- GaSe, neutral Se vacancy (site 2 of 3) in a sheet, 36-atom cell: DFT-PBEsol thickness between the outermost atoms 5.416 angstrom, mean outward NN displacement Δr around the defect -0.262 angstrom, largest displacement magnitude among host-lattice atoms 0.453 angstrom
- lanthanum rhodium arsenide LaRh2As2 (P4/nmm, no. 129): WC (remark: doubtful: it includes the strain energy of another functional's geometry) formation energy per atom -0.95 eV/atom
- Rb2HfI5Cl (I4mm, no. 107): DFT-PBE (remark: doubtful: the cell and its end members may not have kept one structure) energy of mixing ΔE_mix (reference states: Rb2HfCl6 and Rb2HfI6, both in space group Fm-3m) 4.454 meV atom⁻¹
- TaAsO5 (Pnma, no. 62): DFT-PBE formation energy per atom -2.04 eV/atom
- α-CsCl (Pm-3m): DFT-PBE unit cell dimension a 4.201 angstrom; vs experiment: a = 4.115 Å (diffraction)
- YAlO3 (R-3c): DFT-PBE average ε∞ 4.238; vs experiment: YAlO3 (orthorhombic distorted perovskite (Pbnm), Pnma): electronic permittivity = 3.7 (single crystal, along c, 300 K, spectroscopic ellipsometry)
- scandium tantalum germanide ScTaGe4 (F222, no. 22): DFT-PBE V/N 17.2 Å³ per atom
- cesium tin lead bromide Cs2SnPbBr6 (P4/mmm, no. 123): optB88-vdW theoretical electronic band gap 1.07 eV
- Mg-Li-Sn compound MgLiSn (F-43m, no. 216), (110) face, 4.5-Å-thick slab: DFT-PBEsol surface energy per unit area 0.55 J/m2
- titanium vanadium oxide Ti5VO10 (Amm2, no. 38): DFT-r2SCAN (remark: doubtful: it includes the strain energy of another functional's geometry) formation energy per atom -3.15 eV/atom
- RuCo4Si10 (C2/m): DFT-PBE N(E) within ~0.4 eV of EF 0.422 states/eV per atom
- TaMoS2Te2 (P-6m2, no. 187), substitutional Sc impurity at the Mo site (Sc_Mo), 1/4 substitution: DFT-PBEsol (remark: doubtful: it includes the strain energy of another functional's geometry) substitutional energy -1.19 eV
- TaNbAsP (Imm2, no. 44): MACE-MPA-0 (machine-learned potential) bulk modulus B 201 GPa
- Hf3Se4Te2 (P-3m1, no. 164), substitutional As impurity at the Te site (As_Te), 1/8 substitution: PET-OMat-S (machine-learned potential) (remark: doubtful: it includes the strain energy of another functional's geometry) substitutional energy 0.77 eV
- Si8C7Ge (Pm, no. 6), substitutional In impurity at the Si site (In_Si) (site 1 of 8), 1/16 substitution: rVV10 (remark: doubtful: it includes the strain energy of another functional's geometry) substitutional energy 0.85 eV
- tungsten molybdenum selenide WMoSe4 (P-6m2, no. 187), neutral missing Mo atom (v_Mo), 24-atom simulation cell, -1.6% equibiaxial strain parallel to (0001): PBE+D3(BJ) theoretical largest energy gap near the Fermi level 0.285 eV, theoretical HOMO-LUMO gap 0.000 eV; vs experiment: Mo0.5W0.5Se2 (monolayer, P63/mmc): optical gap = 1.63 eV (monolayer, 12 K, photoluminescence)